DFT results

When AlGaSnBi2 (P4/nmm) is calculated with DFT (PBEsol), the lattice constant a is 3.883 Å, the lattice constant c is 16.99 Å, the density is 8.211 g/cm³ and the mean distance to the nearest neighbour is 2.992 Å.
We ran HSE06+D3 on AlIn2Se3 (P1) (+1.2% uniaxial strain along [010]) and found that its lattice constant a is 6.799 Å, its lattice constant b is 6.875 Å, its lattice constant c is 8.802 Å, its density is 4.781 g/cm³, its mean distance to the nearest neighbour is 2.495 Å and its shortest distance from Al to its first shell of neighbours is 2.412 Å.
We ran r2SCAN+D3(BJ) on Hf3S4SeTe (P3m1) (-0.8% biaxial strain in the (0001) plane) and found that its lattice constant a is 3.653 Å, its lattice constant c is 18.39 Å, its density is 6.800 g/cm³, its mean distance to the nearest neighbour is 2.594 Å, its shortest distance from Te to its first shell of neighbours is 2.858 Å and its longest distance from Te to its first shell of neighbours is 2.858 Å.
When GeSi5 (R32) is calculated with r2SCAN meta-GGA, the lattice constant a is 6.674 Å, the lattice constant c is 19.12 Å, the density is 2.877 g/cm³ and the mean distance to the nearest neighbour is 2.358 Å.
When H4FeO2Br2 (C2/m) (spins parallel) is calculated with DFT (PBEsol), the lattice constant a is 7.752 Å, the lattice constant b is 8.602 Å, the lattice constant c is 3.677 Å, the density is 3.459 g/cm³ and the mean distance to the nearest neighbour is 1.391 Å.
When MnIr3O8 (R-3m) (+1% uniaxial strain along [11-20]) is calculated with rev-vdW-DF2, the lattice constant a is 6.171 Å, the lattice constant c is 12.72 Å, the density is 8.959 g/cm³, the mean distance to the nearest neighbour is 1.980 Å, the shortest distance from Ir to its first shell of neighbours is 2.005 Å and the longest distance from Ir to its first shell of neighbours is 2.031 Å.
When Pb3CdSnS5 (R3m) is calculated with HSE06 hybrid DFT, the lattice constant a is 4.121 Å, the lattice constant c is 50.52 Å, the density is 6.793 g/cm³ and the mean distance to the nearest neighbour is 2.889 Å.
When CdZn2STe2 (C222) (+2% biaxial strain in the (001) plane) is calculated with HSE06 hybrid DFT, the lattice constant a is 4.338 Å, the lattice constant b is 7.370 Å, the lattice constant c is 9.545 Å, the density is 5.773 g/cm³, the mean distance to the nearest neighbour is 2.627 Å and the shortest distance from Zn to its first shell of neighbours is 2.514 Å.
When Ba2Sr4N3H3 (C2/m) is calculated with HSE06 hybrid DFT, the lattice constant a is 6.546 Å, the lattice constant b is 11.38 Å, the lattice constant c is 6.672 Å, the density is 4.477 g/cm³, the mean distance to the nearest neighbour is 2.625 Å and the β of the conventional cell is 91.08 °.
We ran r2SCAN meta-GGA on TiRu3Al5 (Imm2) (at 5 GPa) and found that its lattice constant a is 4.146 Å, its lattice constant b is 12.09 Å, its lattice constant c is 5.803 Å, its density is 5.550 g/cm³, its mean distance to the nearest neighbour is 2.484 Å and its shortest distance from Ti to its first shell of neighbours is 2.460 Å.
We ran r2SCAN meta-GGA on Sn2Ge5Te7 (R-3m) (-1% uniaxial strain along [0001]) and found that its lattice constant a is 4.312 Å, its lattice constant c is 73.22 Å, its density is 6.311 g/cm³, its mean distance to the nearest neighbour is 3.019 Å, its shortest distance from Ge to its first shell of neighbours is 2.996 Å and its longest distance from Ge to its first shell of neighbours is 3.004 Å.
When AgIn8 (I4/mmm) (at 4 GPa) is calculated with r2SCAN meta-GGA, the lattice constant a is 9.338 Å, the lattice constant c is 4.805 Å, the density is 8.136 g/cm³, the mean distance to the nearest neighbour is 3.045 Å, the shortest distance from In to its first shell of neighbours is 3.038 Å and the longest distance from In to its first shell of neighbours is 3.330 Å.
We ran r2SCAN meta-GGA on ordered Ti0.5Hf0.5N (R-3m) (at 8 GPa) and found that its lattice constant a is 3.088 Å, its lattice constant c is 14.97 Å, its density is 10.25 g/cm³, its mean distance to the nearest neighbour is 2.166 Å, its shortest distance from Hf to its first shell of neighbours is 2.197 Å and its longest distance from Hf to its first shell of neighbours is 2.197 Å.
When NbAlMo6 (P4/mmm) (+4.5% biaxial strain in the (001) plane) is calculated with r2SCAN meta-GGA, the lattice constant a is 4.662 Å, the lattice constant c is 6.087 Å, the density is 8.730 g/cm³, the mean distance to the nearest neighbour is 2.780 Å, the shortest distance from Al to its first shell of neighbours is 2.791 Å and the longest distance from Al to its first shell of neighbours is 2.791 Å.
We ran HSE06 hybrid DFT on Sc3InGaN5 (Imm2) and found that its lattice constant a is 3.160 Å, its lattice constant b is 4.519 Å, its lattice constant c is 15.76 Å, its density is 5.747 g/cm³ and its mean distance to the nearest neighbour is 2.202 Å.
We ran r2SCAN meta-GGA on RhRu5 (Cmmm) and found that its lattice constant a is 3.789 Å, its lattice constant b is 11.33 Å, its lattice constant c is 3.791 Å, its density is 12.41 g/cm³ and its mean distance to the nearest neighbour is 2.663 Å.
We ran r2SCAN meta-GGA on Mg2Hg2S3Te (Pmmm) and found that its lattice constant a is 3.876 Å, its lattice constant b is 5.780 Å, its lattice constant c is 7.792 Å, its density is 6.406 g/cm³ and its mean distance to the nearest neighbour is 2.711 Å.
When Cd4MgO5 (R3m) (at 8 GPa) is calculated with r2SCAN meta-GGA, the lattice constant a is 3.397 Å, the lattice constant c is 43.63 Å, the density is 6.329 g/cm³, the mean distance to the nearest neighbour is 2.080 Å and the mean distance from the Mg site to its 4 nearest neighbours is 1.997 Å.
When Mg5Zn (Amm2) (+1% biaxial strain in the (100) plane) is calculated with r2SCAN meta-GGA, the lattice constant a is 4.942 Å, the lattice constant b is 3.201 Å, the lattice constant c is 16.02 Å, the density is 2.449 g/cm³, the mean distance to the nearest neighbour is 3.025 Å and the shortest distance from Mg to its first shell of neighbours is 2.990 Å.
When CaPdSn2 (Cmcm) is measured, a = 4.427, b = 11.138, c = 7.456 Å (X-ray diffraction, on the paper's own axes). We ran r2SCAN meta-GGA on CaPdSn2 (Cmcm) (at 6 GPa) and found that its lattice constant a is 4.387 Å, its lattice constant b is 10.84 Å, its lattice constant c is 7.256 Å, its density is 7.389 g/cm³, its mean distance to the nearest neighbour is 2.802 Å and its shortest distance from Ca to its first shell of neighbours is 2.978 Å.
When RuPt2Ni2Al5 (P4mm) is calculated with DFT (PBEsol), the lattice constant a is 2.998 Å, the lattice constant c is 14.53 Å, the density is 9.457 g/cm³ and the mean distance to the nearest neighbour is 2.539 Å.
We ran r2SCAN+D3(BJ) on HfZrSe2Te2 (P-3m1) (+1% biaxial strain in the (0001) plane) and found that its lattice constant a is 3.911 Å, its lattice constant c is 25.82 Å, its density is 6.631 g/cm³, its mean distance to the nearest neighbour is 2.754 Å, its shortest distance from Te to its first shell of neighbours is 2.889 Å and its longest distance from Te to its first shell of neighbours is 2.915 Å.
Experimentally, unstrained Bi2S3 (bismuthinite, Pnma) has a density of 6.78 g/cm³. When bismuth(III) sulfide (Bi2S3) (P31c) (-0.8% biaxial strain in the (0001) plane) is calculated with HSE06 hybrid DFT, the lattice constant a is 9.236 Å, the lattice constant c is 7.139 Å, the density is 6.475 g/cm³, the mean distance to the nearest neighbour is 2.551 Å, the shortest distance from S to its first shell of neighbours is 2.524 Å and the longest distance from S to its first shell of neighbours is 2.898 Å.
When D019 Fe3Ga (P63/mmc) (-1.5% biaxial strain in the (0001) plane) is calculated with DFT (PBEsol), the lattice constant a is 5.017 Å, the lattice constant c is 4.147 Å, the density is 8.716 g/cm³, the mean distance to the nearest neighbour is 2.440 Å, the shortest distance from Ga to its first shell of neighbours is 2.509 Å and the longest distance from Ga to its first shell of neighbours is 2.560 Å.
We ran r2SCAN meta-GGA on MgZnSc4Se8 (F-43m) and found that its lattice constant a is 11.10 Å, its density is 4.382 g/cm³ and its mean distance to the nearest neighbour is 2.567 Å.
When V2MoO6 (P-31m) (+2.4% biaxial strain in the (0001) plane) is calculated with r2SCAN meta-GGA, the lattice constant a is 4.978 Å, the lattice constant c is 4.326 Å, the density is 5.255 g/cm³, the mean distance to the nearest neighbour is 1.973 Å, the shortest distance from Mo to its first shell of neighbours is 1.980 Å and the longest distance from Mo to its first shell of neighbours is 1.980 Å.
When Sr2VGeO6 (Fm-3m) is calculated with r2SCAN meta-GGA, the lattice constant a is 7.668 Å, the density is 5.817 g/cm³, the mean distance to the nearest neighbour is 2.063 Å, the shortest distance from O to its first shell of neighbours is 1.896 Å and the longest distance from O to its first shell of neighbours is 1.938 Å.
When La2TaNbO8 (C2) is calculated with DFT (PBEsol), the lattice constant a is 7.199 Å, the lattice constant b is 11.38 Å, the lattice constant c is 5.130 Å, the density is 6.969 g/cm³, the mean distance to the nearest neighbour is 1.976 Å and the β of the conventional cell is 129.6 °.
We ran r2SCAN meta-GGA on InGa2AlP2N2 (P2) (+1% uniaxial strain along [010]) and found that its lattice constant a is 5.075 Å, its lattice constant b is 5.094 Å, its lattice constant c is 5.088 Å, its density is 4.688 g/cm³, its mean distance to the nearest neighbour is 2.106 Å and its shortest distance from P to its first shell of neighbours is 2.296 Å.
When RbCoBiCl6 (P312) (spins alternating (0001) planes) is calculated with r2SCAN meta-GGA, the lattice constant a is 6.730 Å, the lattice constant c is 7.215 Å, the density is 3.321 g/cm³ and the mean distance to the nearest neighbour is 2.572 Å.
In experiments on C8H10 (P21/c), a = 5.614, b = 14.97 Å (160 K, X-ray diffraction, on the paper's own axes). When C8H10 (P21/c) (at 3 GPa) is calculated with HSE06+D3, the lattice constant a is 5.173 Å, the lattice constant b is 13.53 Å, the lattice constant c is 8.404 Å, the density is 1.340 g/cm³, the mean distance to the nearest neighbour is 1.101 Å and the shortest distance from H to its first shell of neighbours is 1.078 Å.
When GeSi13 (Cm) (-0.8% uniaxial strain along [010]) is calculated with r2SCAN meta-GGA, the lattice constant a is 16.85 Å, the lattice constant b is 3.827 Å, the lattice constant c is 9.456 Å, the density is 2.573 g/cm³, the mean distance to the nearest neighbour is 2.353 Å and the shortest distance from Ge to its first shell of neighbours is 2.379 Å.